With HSE06, we obtain for Bi3Cs4F15O2 (Pmm2) a calculated Eg of 3.93 eV.

With r2SCAN, we obtain for C2Fe2ScTh (P-4m2) a heat of formation of -0.27 eV per atom.

Calculations on MgAl2O4 (magnesium aluminate) (C2/m) with r2SCAN yield an atomic volume of 12.4 A^3/atom. Experimentally, MgAl2O4 (Fd-3m) has a volume of 9.87 Å³/atom (diffraction).

With r2SCAN+rVV10, we obtain for RuNb2O7 (C2221) an atomic volume of 11.4 A^3/atom.

With r2SCAN+rVV10, we obtain for Ti2SiS5 (R-3m) a volumetric mass density of 3.04 g cm⁻³, an energy above the convex hull of competing phases of 164 meV per atom, a cohesion energy of 4.92 eV per atom and a total DOS at the Fermi energy of 0.26 per eV per atom.

With r2SCAN, we obtain for a (013)-oriented surface of CoSi2Y (P21/m) a surface energy γ of 1.56 J m-2.

Calculations on BHf3 (P-6m2) with r2SCAN yield a magnetization M of 0.00 μB/atom.

Calculations on Ir2Mn4Si (Pmmm) with r2SCAN yield a site magnetic moment (max.) of 3.65 Bohr magnetons, a net magnetization of 0.00 T, an absolute DOS spin polarization at EF of 0.00 % and an energy of the lowest non-ferromagnetic order relative to the ferromagnetic state of -198 meV per magnetic atom.

With r2SCAN+rVV10, we obtain for OPtSn (P-1) a heat of formation of -1.11 eV per atom.

With r2SCAN+rVV10, we obtain for FeCuAsI (P21/m) an atomic volume of 20.2 A^3/atom.

Calculations on B2FeMn4Si (I4/mcm) (double counting: fixed, kelvin: 600) with r2SCAN+DMFT at 600 K with a fixed double counting, paramagnetic yield a calculated paramagnetic-phase band gap from dynamical mean-field theory of 0.0 eV and a largest unscreened (instantaneous) local moment along one axis within DMFT of 2.14 Bohr magnetons.

Calculations on BiInSe5W (P3) with r2SCAN+rVV10 yield a volumetric mass density of 7.17 g cm⁻³, an energy above the convex hull of competing phases of 52 meV per atom and a cohesion energy of 3.91 eV per atom.

With r2SCAN, we obtain for Ga2O6SiZn (Aem2) a volumetric mass density of 5.43 g cm⁻³, an energy above the convex hull of competing phases of 38 meV per atom and a cohesion energy of 5.16 eV per atom.

Calculations on MoO4P (P-1) with r2SCAN+U yield a heat of formation of -2.30 eV per atom.

With r2SCAN, we obtain for PbF2 (lead fluoride) (P63/mmc) a magnetization M of 0.00 μB/atom.

With r2SCAN, we obtain for a (110)-oriented surface of CuHfPt (Pnma) a surface energy γ of 2.16 J m-2.